Simulation summary

- Ni₅HfO₄(BO₃)₂ (#62): r2SCAN+U average volume per atom 9.8 Å³ per atom [observed: volume = 9.78 Å³/atom (diffraction)]
- Ga-jadeite (NaGaSi₂O₆): PBE average volume per atom 10.9 Å³ per atom [observed: volume = 10.40 Å³/atom (110 K, diffraction)]
- Cu2BeO3 (I-4m2): r2SCAN average volume per atom 9.4 Å³ per atom
- CoFe₂S₆ (#2): r2SCAN+rVV10 average volume per atom 13.6 Å³ per atom
- rhombohedral perovskite BiAlO₃: PBE average volume per atom 11.4 Å³ per atom
- YScPt2 (Pmn21): r2SCAN average volume per atom 20.3 Å³ per atom
- GeSbI₂ (#164): r2SCAN+rVV10 average volume per atom 35.4 Å³ per atom
- Y₇Fe₁₄Co₈ (#225): r2SCAN average volume per atom 15.9 Å³ per atom
- Tl2LaF5 (C2/c): PBE average volume per atom 20.5 Å³ per atom
- Co₃Ni₂Be₄B (#123): r2SCAN average volume per atom 8.3 Å³ per atom
- K3Mn2OsH9 (R-3m): r2SCAN+rVV10 average volume per atom 13.2 Å³ per atom
- CaZn(CO₃)₂ (#122): r2SCAN average volume per atom 11.4 Å³ per atom